Calculated properties

Task: estimate the r2SCAN+U fit to orders, Monte Carlo result for BiMnO3 (C2/c) (transition: Curie).
Answer: Curie temperature by the fit to orders 393 K
As measured, it has a Curie temperature of 100 K (roughly, by magnetometry, on a single crystal).

Task: estimate the r2SCAN+U+rVV10 fit to orders, Monte Carlo result for MnBr2 (P-31m) (transition: Curie).
Answer: Curie temperature by the fit to orders 94 K

Task: estimate the r2SCAN fit to orders, Monte Carlo result for CdVO3 (Pnma) (transition: Curie).
Answer: Curie temperature by the fit to orders 47 K
As measured, it has a Curie temperature of 24 K.

Q: What does r2SCAN+U fit to orders, Monte Carlo give for cubic RbCo2F6 (F-43m) (transition: Curie)?
A: The Curie temperature by the fit to orders is 284 K.

Task: estimate the r2SCAN+rVV10 fit to orders, Monte Carlo result for monoclinic Mn2VBr6 (P2/m) (transition: Curie).
Answer: Curie temperature by the fit to orders 35 K

Task: estimate the r2SCAN fit to orders, Monte Carlo result for monoclinic BaCr2Te4 (P21/m).
Answer: Curie temperature by the fit to orders 168 K

Task: estimate the r2SCAN fit to orders, Monte Carlo result for monoclinic Mg2NiMn3O8 (C2/m) (transition: Curie).
Answer: Curie temperature by the fit to orders 99 K

Q: What does r2SCAN+U fit to orders, Monte Carlo give for triclinic Fe3O2F5 (P-1) (transition: Curie)?
A: The Curie temperature by the fit to orders is 479 K.